rhombohedral CdZnTe2 (cadmium zinc telluride) [R3m]
functional: LDA
V/N: 29.8 Å³/atom

ZrTaC2 [R-3m]
functional: LDA
V/N: 11.6 Å³/atom

rhombohedral Bi3SbTe6 [R3m]
functional: PET-MAD-S 1.6+D3(BJ) (machine-learned potential)
V/N: 34.4 Å³/atom

tetragonal NaLaZr2O6 (sodium lanthanum zirconium oxide) [P4/mmm]
functional: WC
V/N: 13.8 Å³/atom

orthorhombic Hf3ZrO8 (hafnium zirconium oxide) [Immm]
functional: MACE-MPA-0 (machine-learned potential)
V/N: 12.9 Å³/atom

Ga5AlAs5Sb [P3m1]
functional: GFN1-xTB (tight binding)
V/N: 24.5 Å³/atom

tetragonal K3NaCu4Mo4N8 [I-4m2], P = 3 GPa
functional: PET-OMAD-S (machine-learned potential)
V/N: 15.2 Å³/atom

tetragonal Pb3MgSnS5 (lead magnesium tin sulfide) [I4mm]
functional: PBEsol
V/N: 24.1 Å³/atom

cubic ZrO2, P = 12 GPa
functional: MACE-MPA-0 (machine-learned potential)
V/N: 10.9 Å³/atom
measured: ZrO2 (Fm-3m) at ambient pressure: volume = 11.34 Å³/atom (diffraction)

rhombohedral ScSbO3 [R3m]
functional: PBEsol
V/N: 14.5 Å³/atom

rhombohedral BaTiO3, +2% strain applied along the [0001] axis
functional: PET-OMat-S (machine-learned potential)
V/N: 13.8 Å³/atom
measured: unstrained BaTiO3 (R3m): volume = 12.84 Å³/atom (diffraction)

cinnabar CdTe [P3121]
functional: r2SCAN+rVV10
V/N: 30.9 Å³/atom
measured: CdTe (F-43m): volume = 34.01 Å³/atom (diffraction)

tetragonal MgTiOs2C4 (magnesium titanium osmium carbide) [P4mm]
functional: PBE
V/N: 11.9 Å³/atom

rhombohedral Zn2HfSnO6 (zinc hafnium tin oxide) [R3]
functional: SevenNet-0 (machine-learned potential)
V/N: 11.8 Å³/atom

pyrochlore La2Zr2O7
functional: PET-MAD-S 1.6 (machine-learned potential)
V/N: 14.3 Å³/atom
measured: volume = 14.26 Å³/atom (diffraction)

orthorhombic MgHf2O5 (magnesium hafnium oxide) [Cmcm]
functional: SevenNet-0+D3(BJ) (machine-learned potential)
V/N: 13.3 Å³/atom

monoclinic AlGa3O6 (aluminum gallium oxide) [Cm], -1% strain applied along the [001] axis
functional: GFN1-xTB (tight binding)
V/N: 11.0 Å³/atom

cubic Cd4Te3Se [P-43m], +1% isotropic strain within the (111) plane
functional: PBE
V/N: 35.0 Å³/atom

orthorhombic Sr2Cu3InO7 (strontium copper indium oxide) [Pmmm], P = 2 GPa
functional: PET-MAD-S 1.6 (machine-learned potential)
V/N: 12.0 Å³/atom

tetragonal CaTi2SnO6 (calcium titanium tin oxide) [P4/mmm]
functional: PBEsol
V/N: 11.6 Å³/atom

cubic Tl3PBr6 [Fm-3m], P = 1 GPa
functional: PET-OMAD-S (machine-learned potential)
V/N: 31.7 Å³/atom

orthorhombic PtIrSi2 (platinum iridium silicide) [Pmn21], -2% isotropic strain within the (001) plane
functional: LDA
V/N: 14.0 Å³/atom

KZn4SbO3 [P-6m2]
functional: MACE-MPA-0 (machine-learned potential)
V/N: 18.5 Å³/atom

monoclinic Ti2Sn3S10 (titanium tin sulfide) [C2/m], +1.5% strain applied along the [010] axis
functional: PBE+D3(BJ)
V/N: 21.1 Å³/atom